First-principles data

formula  symmetry  case  theory  remark  result  measured
cubic double perovskite barium zinc tungstate  -  -  SevenNet-l3i5 (machine-learned potential)  -  volume 14 Å³/atom  volume 13.37 Å³/atom (diffraction)
ZrGa2-type TiAl<sub>2</sub>  -  -  EAM (force field)  -  volume 17 Å³/atom  volume 16.09 Å³/atom (diffraction)
BaSrZr<sub>2</sub>O<sub>6</sub>  Imm2  -  PET-MAD-S 1.6 (machine-learned potential)  -  volume 14 Å³/atom  -
scheelite-type lutetium orthovanadate  -  biaxially strained by +1.6% in the (001) plane, cell otherwise fixed  r2SCAN  doubtful  hole effective mass (harmonic mean over directions) 2.252 m_0  -